Simulation summary

crystal	space group	case	observed	method	remark	result
ZrSeTe	-	Y substituting for Zr in a sheet, 25% Y	-	PBE+SOC	-	E_vac − EF 5.35 eV
HfO₄W	Cmmm	-	-	WC	-	DOS near EF (about ±0.2 eV) 0.732 states/eV per atom
MoSn3S8	R-3m	Sb substituting for Sn, 1 in 6	-	DFT-r2SCAN	-	substitutional energy 0.30 eV
gamma-AlTi(110)	P4/mmm	film thickness 12.0 Å	-	DFT (LDA)	-	DOS near EF (about ±0.2 eV) 0.954 states/eV per atom
HfN₃NbZr	Imm2	-	-	PW91	-	DOS near EF (about ±0.4 eV) 0.331 states/eV per atom
cubic CTi₂	-	substitutional B on the C site, 12.5% B doping	-	DFT-PBE	-	DOS near EF (about ±0.4 eV) 0.580 states/eV per atom
Bi₂Na₂S₃Te	Cm	-	-	PBE0@PBE	-	calculated energy gap 2.34 eV
AlAs₂Ga	Cm	-	-	DFT-HSE06	-	calculated largest spacing between adjacent energy levels near the Fermi level 1.849 eV; calculated occupied-unoccupied gap 1.849 eV
Cl₂I₂MnPb	P2/m	-	-	PBE+D3(BJ)	-	average interlayer distance d 6.403 angstrom
AlFe(110)	Pm-3m	film thickness 8.2 Å	-	DFT-r2SCAN	doubtful: it includes the strain energy of another functional's geometry	surface energy 1.32 J/m2
rhombohedral Sb2Se3	R-3m	sheet, 2 layers	Sb2Se3 (orthorhombic, Pbnm setting, Pnma): ionisation energy 5.13 eV ((100) face, XPS valence band edge and secondary electron cut-off)	DFT-HSE06	doubtful: the step to a band edge, which was taken from another method's bands, may not hold here	VBM depth below vacuum 5.35 eV
Ga₃In₃Se₂Te₄	Cm	atomically thin sheet, 2-layer slab	-	r²SCAN+D3(BJ)	doubtful	electron affinity (EA) 3.97 eV
MnS2	Pa-3	(001) surface, 10.9 Å film	-	DFT-r2SCAN	-	net magnetic moment μ 0.67 μB/atom
AlNW₂(10-10)	P6₃/mmc	film thickness 12.3 Å	-	DFT-r2SCAN	-	DOS near EF (about ±0.2 eV) 0.488 states/eV per atom
C₃N₃NbRuTi₄	Pm	-	-	PET-MAD-S 1.6 (machine-learned potential)	-	compression modulus 243 GPa
CSSiZn(11-20)	R3m	film thickness 8.2 Å	-	DFT-PBEsol	-	VBM depth below vacuum 4.87 eV
AsNb₂P	Imm2	substitutional Se on the As site, 11.1% Se doping	-	DFT-PBEsol	-	a 3.355 angstrom; b-axis lattice constant 3.398 angstrom; unit cell dimension c 11.46 angstrom; average of the 6 shortest interatomic distances from the doping site 2.596 angstrom; relative change in mean atomic volume 0.014 %
Cu3Al	Pmmn	(100) surface, 4.2 Å film	-	DFT-PBE	-	DOS near EF (about ±0.2 eV) 0.411 states/eV per atom
B₄P₃Sb	P-43m	neutral B vacancy, calculated in a cell of 32 atoms	-	PBE+D3	-	calculated occupied-unoccupied gap 0.000 eV
L10 NiPd(110)	P4/mmm	film thickness 5.6 Å	-	EAM (force field)	-	surface energy 1.64 J/m2
BiAlS3	P3m1	sheet, 2 layers	-	MACE-MPA-0+D3(BJ) (machine-learned potential)	-	cleavage energy Ecl 0.30 J/m2
CdI2-type O₂Pt	-	atomically thin sheet, 4-layer slab	-	revTPSS	-	VBM depth below vacuum 6.98 eV
Al₃N₄Sc	P3m1	substitutional Pb on the Al site (site 1 of 3), substituted fraction x = 1/12	-	DFT-PBEsol	doubtful	total spin moment per cell 0.125 μ_B; highest spin moment of any atom 0.018 μ_B
K₂PtSi₂(11-20)	P-3m1	film thickness 11.5 Å	-	DFT-r2SCAN	-	VBM depth below vacuum 3.47 eV
BN	Fmm2	atomically thin sheet, 2-layer slab	BN (hexagonal (layered), P63/mmc): smallest direct gap 6.42 eV (film, 300 K, photocurrent excitation spectroscopy)	rSCAN	-	calculated Eg (direct) 4.947 eV
coesite (O₂Si)	-	substitutional Al on the Si site (site 2 of 2), substituted fraction x = 1/8	-	DFT-PBEsol	-	a 7.301 angstrom; b-axis lattice constant 12.67 angstrom; unit cell dimension c 7.299 angstrom; average of the 4 shortest interatomic distances from the doping site 1.739 angstrom; relative change in mean atomic volume 4.424 %
AlInO₃	R3c	-	-	DFT-PBE	-	V/N 10.5 Å³ per atom
monoclinic OTi(100)	-	film thickness 9.7 Å	OTi (phase not stated): work function 4.7 eV (photoemission spectroscopy)	rev-vdW-DF2	-	E_vac − EF 2.88 eV
BiCl₄Na	C2/m	-	-	HSEsol	-	calculated energy gap 3.53 eV
B2NAs	P1	-	-	PBE+D3(BJ)	doubtful: it relaxed to a cell whose proportions differ from the given one's by over 8%	V/N 10.6 Å³ per atom
GeO₄Sn(010)	Cmmm	film thickness 6.6 Å	-	DFT-PBE	-	electron affinity (EA) 6.42 eV
MnP-type GeNi	-	-	-	PW91	-	DOS near EF (about ±0.4 eV) 0.304 states/eV per atom